Calculated properties

Crystal, Space group, System, Functional, Remark, Result, experiment
LaCoO3, Imma, -, GGA-PBEsol, without LO-TO splitting, maximum zone-center phonon frequency (no LO-TO splitting) 628 cm⁻¹, LaCoO3 (R-3c): highest zone-centre phonon = 677 cm⁻¹ (Raman)
InAl3As2Sb2, "R3m, rhombohedral", 3 GPa, GGA-PBEsol, without LO-TO splitting, maximum zone-center phonon frequency (no LO-TO splitting) 380 cm⁻¹, -
K2GaH5, "P4/mmm, tetragonal", -, GGA-PBEsol, -, "elastic tensor component C13 11.85 GPa; elastic tensor component C33 65.62 GPa; elastic tensor component C44 16.51 GPa; Hill-averaged Poisson ratio 0.212; polycrystalline P-wave velocity 4.426 km/s; speed of sound (shear waves, polycrystal) 2.677 km/s", -
CoPt2Ni, "P2/m, monoclinic", -, SevenNet-l3i5 (machine-learned potential), -, K_0 246 GPa, -
KSnSeS2, "P1, triclinic", -, DD-r²SCANH, -, calculated band gap 2.84 eV, -
Ca2La2Ag2SeS5, "Cm, monoclinic", -, GGA-PBEsol, -, "modulus of rigidity (Hill average) 24.41 GPa; Hill Young's modulus E_H 63.58 GPa; Hill-averaged Poisson ratio 0.303; polycrystalline P-wave velocity 4.247 km/s; speed of sound (shear waves, polycrystal) 2.259 km/s", -
ScSbTe, "P4/nmm, tetragonal", lattice parameters set to ScSbSe values, r²SCAN, -, ρ(300 K) 15.0 micro-ohm cm, -
CuSn4, "Ccce, orthorhombic", under uniaxial strain of -1% in the [010] direction, PET-MAD-S 1.6 (machine-learned potential), doubtful, minimum optical phonon frequency ω_min at the Γ point (imaginary modes negative) 25.32 cm⁻¹, -
In2As2STe5, "R3m, rhombohedral", -, r²SCAN+rVV10, -, density 6.190 g/cm^3; mean nearest-neighbor separation 2.822 Å; cell parameter a 4.087 Å; c-axis lattice parameter 58.40 Å; In-site bond distance averaged over the first neighbor shell 2.844 Å, -
NaAl2BiO6, "R3, rhombohedral", -, GGA-PBEsol, -, calculated band gap 0.74 eV, -
V2Cu3, "I4/mmm, tetragonal", lattice parameters set to V2Co3 values, r²SCAN, without LO-TO splitting, maximum zone-center phonon frequency (no LO-TO splitting) 316 cm⁻¹, -
KLi2BP2, "I4/mmm, tetragonal", -, GGA-PBEsol, doubtful, effective mass of electrons 0.51 m_0, -
Ca2ZnNiRu, Cm, -, GGA-PBEsol, -, magnetic moment per atom 0.11 μB per atom, -
ZnGeSb, "P-3m1, trigonal", -, PET-OMAD-S (machine-learned potential), -, E_f 0.12 eV/atom, -
GeHf2C3, "P3m1, trigonal", -, GGA-PBEsol, -, "elastic tensor component C13 107.2 GPa; elastic tensor component C33 295.9 GPa; elastic tensor component C44 28.52 GPa; Hill-averaged Poisson ratio 0.356; polycrystalline P-wave velocity 5.035 km/s; speed of sound (shear waves, polycrystal) 2.383 km/s", -
Pt2SO, "Fmmm, orthorhombic", -, PET-OMAD-S (machine-learned potential), -, "speed of sound (shear waves, polycrystal) 1.618 km/s; Debye temperature Θ_D from the average sound velocity 220.3 K", -
BaInO3, "Pm-3m, cubic", -, r²SCAN, -, volume 15.0 A^3/atom, -
La2CuSiAl6, P4mm, -, PET-OMat-S (machine-learned potential), -, volume 20.0 A^3/atom, -
Ta2WSiC4, "P3m1, trigonal", "(0001) biaxial strain, ε = +0.8%", HSEsol, -, "near-Fermi-level density of states (DOS, window half-width ≈ 0.2 eV) 0.363 states/eV per atom; energy relative to the unstrained structure 1.658 meV atom⁻¹; ⟨σ_∥⟩ (tension positive) 2.736 GPa", -
ordered Mg0.75Zn0.25Se, "R-3m, rhombohedral", 7.5 GPa, HSE, -, calculated min. direct gap 2.374 eV, -
TiCu2, "Cmcm, orthorhombic", -, r²SCAN, -, "near-Fermi-level density of states (DOS, window half-width ≈ 0.4 eV) 0.544 states/eV per atom", -
Pd7Cu, Fm-3m, -, GGA-PBEsol, -, "Hill-averaged Poisson ratio 0.367; polycrystalline P-wave velocity 4.854 km/s; speed of sound (shear waves, polycrystal) 2.225 km/s; Debye temperature Θ_D from the average sound velocity 308.2 K", -
Ag4IClBr2, "I-4, tetragonal", -, WC, -, effective mass of electrons 0.18 m_0, -
CsZnInCl6, "P312, trigonal", -, GGA-PBEsol, -, static dielectric constant ε_0 7.2, -